Simulation summary

At the DFT-r2SCAN level, C15 HfCo2 shows a maximum local moment m_max of 1.34 μ_B, a volume magnetization μ0M of 0.58 T, an abs(P(EF)) of 8 % and a FM stabilisation energy against the most favourable competing order of 70 meV per magnetic atom. According to DFT-r2SCAN, RuO2 (Pa-3) has a maximum local moment m_max of 0.57 μ_B, a volume magnetization μ0M of 0.00 T, an abs(P(EF)) of 0.00 % and a FM stabilisation energy against the most favourable competing order of -6 meV per magnetic atom. At the DFT-r2SCAN level, MnTiN2 (P2/c, #13) shows a maximum local moment m_max of 3.91 μ_B, a volume magnetization μ0M of 0.00 T, an abs(P(EF)) of 0.00 % and a FM stabilisation energy against the most favourable competing order of -69 meV per magnetic atom. According to r2SCAN+U, chromium(III) tantalate (P2/m, #10) (remark: the magnetic order is undecided) has a maximum local moment m_max of 2.47 μ_B, a volume magnetization μ0M of 0.00 T and a FM stabilisation energy against the most favourable competing order of -3 meV per magnetic atom. According to r2SCAN+U, CaCoTi2O6 (R3, #146) has a maximum local moment m_max of 2.60 μ_B, a volume magnetization μ0M of 0.00 T and a FM stabilisation energy against the most favourable competing order of -2 meV per magnetic atom. At the r2SCAN+U level, PdMoO4 (Cmmm) shows a maximum local moment m_max of 0.73 μ_B, a volume magnetization μ0M of 0.00 T, an abs(P(EF)) of 0.00 % and a FM stabilisation energy against the most favourable competing order of -14 meV per magnetic atom. At the DFT-r2SCAN level, V2Au3N (P-3m1, #164) shows a maximum local moment m_max of 0.87 μ_B, a volume magnetization μ0M of 0.00 T, an abs(P(EF)) of 0.00 % and a FM stabilisation energy against the most favourable competing order of -21 meV per magnetic atom. According to r2SCAN+U, FeSbO4 (Pbcn) has a maximum local moment m_max of 4.05 μ_B, a volume magnetization μ0M of 0.00 T and a FM stabilisation energy against the most favourable competing order of -89 meV per magnetic atom. At the r2SCANh level, Cu2ZnPtO4 (Cmmm, #65) shows a maximum local moment m_max of 0.66 μ_B, a volume magnetization μ0M of 0.00 T and a FM stabilisation energy against the most favourable competing order of -8 meV per magnetic atom. At the DFT-r2SCAN level, Ba3Ru2O10 (P-1, #2) shows a maximum local moment m_max of 0.40 μ_B, a volume magnetization μ0M of 0.00 T and a FM stabilisation energy against the most favourable competing order of -33 meV per magnetic atom. According to DFT-r2SCAN, Mo3Fe2CuN (Fd-3m, #227) (remark: the magnetic order is undecided) has a maximum local moment m_max of 2.94 μ_B, a volume magnetization μ0M of 0.81 T, an abs(P(EF)) of 16 % and a FM stabilisation energy against the most favourable competing order of 2 meV per magnetic atom. In experiments on CuCl2 (C2/m), the ordered moment is 0.5 μB (for Cu, at 2 K, by neutron diffraction, on a powder). At the r2SCAN+rVV10 level, cupric chloride (Pbam, #55) (remark: the magnetic order is undecided) shows a maximum local moment m_max of 0.57 μ_B, a volume magnetization μ0M of 0.00 T and a FM stabilisation energy against the most favourable competing order of -1 meV per magnetic atom. At the DFT-r2SCAN level, Hf2CoCuSn2 (Pmn2_1, #31) shows a maximum local moment m_max of 1.00 μ_B, a volume magnetization μ0M of 0.00 T, an abs(P(EF)) of 0.00 % and a FM stabilisation energy against the most favourable competing order of -18 meV per magnetic atom. According to DFT-r2SCAN, CaOs2O6 (P-31m) has a maximum local moment m_max of 1.24 μ_B, a volume magnetization μ0M of 0.00 T and a FM stabilisation energy against the most favourable competing order of -187 meV per magnetic atom. At the DFT-r2SCAN level, Ti6PtPb (P-4m2, #115) (remark: the magnetic order is undecided) shows a maximum local moment m_max of 0.61 μ_B, a volume magnetization μ0M of 0.04 T and an abs(P(EF)) of 0.00 %. At the r2SCAN+U level, CdNpO4 (Cmmm, #65) shows a maximum local moment m_max of 0.96 μ_B, a volume magnetization μ0M of 0.00 T and a FM stabilisation energy against the most favourable competing order of -6 meV per magnetic atom. According to DFT-r2SCAN, Dy2Ni9Ga8 (R-3m, #166) (remark: 4f moments left out; the magnetic order is undecided) has a maximum local moment m_max of 0.12 μ_B, a volume magnetization μ0M of 0.04 T, an abs(P(EF)) of 6 % and a FM stabilisation energy against the most favourable competing order of 1 meV per magnetic atom. When Co0.75Mn0.25 (alloy, Fm-3m) is measured, the ordered moment is 0.6 μB (for Co, average moment) and the saturation moment per atom is 0.5 μB (magnetisation). According to DFT-r2SCAN, MnCo3 (P63/mmc) has a maximum local moment m_max of 3.37 μ_B, a volume magnetization μ0M of 2.22 T, an abs(P(EF)) of 71 % and a FM stabilisation energy against the most favourable competing order of 38 meV per magnetic atom. According to DFT-r2SCAN, Nb2Ge (P-62m, #189) (remark: the magnetic order is undecided) has a maximum local moment m_max of 0.06 μ_B, a volume magnetization μ0M of 0.02 T, an abs(P(EF)) of 3 % and a FM stabilisation energy against the most favourable competing order of 0.0 meV per magnetic atom. According to DFT-r2SCAN, FeAu7 (Fm-3m, #225) has a maximum local moment m_max of 3.25 μ_B, a volume magnetization μ0M of 0.00 T, an abs(P(EF)) of 0.00 % and a FM stabilisation energy against the most favourable competing order of -19 meV per magnetic atom. At the r2SCAN+U level, CuFeO(PO4) (Pnma, #62) shows a maximum local moment m_max of 3.91 μ_B, a volume magnetization μ0M of 0.00 T and a FM stabilisation energy against the most favourable competing order of -57 meV per magnetic atom. According to r2SCAN+U, CuNiO2 (Cmmm, #65) has a maximum local moment m_max of 1.65 μ_B and a volume magnetization μ0M of 0.00 T. According to DFT-r2SCAN, Mn4Co4SbAs3 (P-43m, #215) has a maximum local moment m_max of 3.61 μ_B, a volume magnetization μ0M of 0.79 T, an abs(P(EF)) of 90 % and a FM stabilisation energy against the most favourable competing order of 13 meV per magnetic atom. According to DFT-r2SCAN, Mn4Al3Si4 (I4/mmm, #139) (remark: the magnetic order is undecided) has a maximum local moment m_max of 0.49 μ_B, a volume magnetization μ0M of 0.08 T, an abs(P(EF)) of 80 % and a FM stabilisation energy against the most favourable competing order of 0.0 meV per magnetic atom.